With r²SCAN, we obtain for monoclinic SnGe2N4 (P2_1/m) an average volume per atom of 13.7 Å³/atom.
Calculations on brookite TiO2 with GGA-PBEsol yield an average volume per atom of 10.7 Å³/atom. When it is measured, the volume is 10.72 Å³/atom (diffraction).